Calculated properties

hcp Cr (P63/mmc)
functional: PBE
volume: 11.9 Å³ per atom
experiment: Cr (Im-3m): volume = 11.99 Å³/atom (diffraction)